Simulation summary

In experiments on InN (P63mc) at ambient pressure, the volume is 15.39 Å³/atom (diffraction). DFT-LDA gives zinc-blende indium nitride (at p = 7.5 GPa) a volume of 14.6 Å³ per atom.
r2SCAN meta-GGA predicts that Al$_5$NbTi$_2$ [I4/mmm] has a volume of 15.8 Å³ per atom.
r2SCAN meta-GGA gives Ti4NiAg [Cmmm] (remark: without LO-TO splitting) a highest zone-center phonon of 313 cm⁻¹.
r2SCAN meta-GGA gives Ga2Al3P4As [Imm2] (-2.4% biaxial strain in the (010) plane) a lowest optical phonon at the zone centre (negative if imaginary) of 81.56 cm⁻¹, a mean electronic relative permittivity of 8.245 and a long-wavelength refractive index (mean over directions) of 2.871.
DFT (PBEsol) gives Be$_2$S$_5$Zn$_3$ [R3m] (remark: doubtful) a mean lattice thermal conductivity at 300 K of 22.05 W/(m K) and a lattice thermal conductivity along the c axis at 300 K of 15.45 W/(m K).
r2SCAN meta-GGA predicts that Pb$_4$SSe$_2$Te [R3m] has a theoretical band gap of 0.77 eV.
MACE-MPA-0 (machine-learned potential) gives silver(II) sulfate [P$\bar{1}$] a formation energy of -1.09 eV per atom.
HISS gives In2AlAs3 [P3m1] a theoretical band gap of 1.32 eV.
rSCAN gives CoTa$_2$W [Fm$\bar{3}$m] (using the Ta$_2$WRu cell parameters) a magnetic moment of 0.27 μB per atom.
Measurements on CaO (Fm-3m) find a thermal conductivity of 30 W/(m K) (300 K) and a thermal conductivity of 13.9 W/(m K) (ceramic, pore-free). DFT (PBEsol) gives calcium oxide [P6$_3$/mmc] a mean lattice thermal conductivity at 300 K of 16.25 W/(m K), a lattice thermal conductivity across the c axis at 300 K of 15.84 W/(m K), a lattice thermal conductivity along the c axis at 300 K of 17.08 W/(m K) and a mean lattice thermal conductivity at 300 K with a single isotope of each element of 16.70 W/(m K).
DD-PBE0 gives AgBaS$_2$ScSe [Cmcm] (at p = 2 GPa) a theoretical band gap of 1.95 eV.
When unstrained SiS2 (Ibam) is measured, the volume is 24.65 Å³/atom (diffraction). rVV10 gives orthorhombic silicon disulfide (under uniaxial strain of -1.5% in the [100] direction) a volume of 24.3 Å³ per atom.
DFT (PBEsol) predicts that scandium niobate [P2$_1$/c] has a volume of 11.8 Å³ per atom.
MACE-MPA-0 (machine-learned potential) predicts that AlAsGa$_2$N$_2$ [P3m1] has a volume of 14.5 Å³ per atom.
In experiments on BaN2Zr (P4/nmm) at ambient pressure, a = 4.161, c = 8.392 Å (powder, diffraction). r2SCAN meta-GGA gives BaN$_2$Zr [P4/nmm] (at p = 12 GPa) a lattice constant a of 4.071 Å, a lattice constant c of 8.034 Å, a density of 6.400 g/cm³, a mean distance to the nearest neighbour of 2.164 Å, a shortest distance from N to its first shell of neighbours of 1.960 Å and a longest distance from N to its first shell of neighbours of 2.160 Å.
M11 predicts that LiVSeS2 [Cm] has a theoretical band gap of 6.30 eV.